PET-OMAD-S (machine-learned potential) run on β-ZrSi (Cmcm) finished: V/N = 17.3 Å³/atom; vs measured: volume = 17.49 Å³/atom (diffraction)
SevenNet-l3i5 (machine-learned potential) run on orthorhombic K2AgSb (Cmcm, No. 63) finished: V/N = 35.3 Å³/atom; vs measured: K2AgSb (C2221): volume = 33.97 Å³/atom (diffraction)
GFN1-xTB (tight binding) run on monoclinic In3AlGa2N6 (Cm, No. 8) finished: V/N = 14.8 Å³/atom
PBEsol run on tetragonal Hf2Ni2PbSi (P-4m2, No. 115) finished: V/N = 17.3 Å³/atom
PBEsol run on Al3As2P (I-4m2) finished: V/N = 22.1 Å³/atom
PBE+D3 run on SnGeSi4O12 (C2) finished: V/N = 13.4 Å³/atom
PET-OMAD-S+D3(BJ) (machine-learned potential) run on monoclinic In2AlGa3Sb2As4 (C2, No. 5) finished: V/N = 25.6 Å³/atom
LDA run on CrGe2Se2S (Immm) finished: V/N = 19.0 Å³/atom